Calculated properties

MN15 run on delafossite ScCuO2 (R-3m, no. 166), Cd substituting for Sc (Cd_Sc), 1 out of 13 finished: theoretical widest gap in the density of states around EF = 3.935 eV, total magnetization of the cell = 1 Bohr magnetons, largest atomic spin magnetic moment = 0.158 Bohr magnetons; vs measured: undoped ScCuO2 (3-layer polytype, R-3m): optical gap = 3.88 eV (powder, UV-vis absorption spectra)
PBEsol+DMFT run on Y2IrNiB2N2 (P-4m2, no. 115), neutral native Y interstitial (Y_i), calculated in a cell of 32 atoms finished: largest paramagnetic-state d-shell local moment at long times = 0.000 Bohr magnetons, largest instantaneous d-shell magnetic moment = 1.048 Bohr magnetons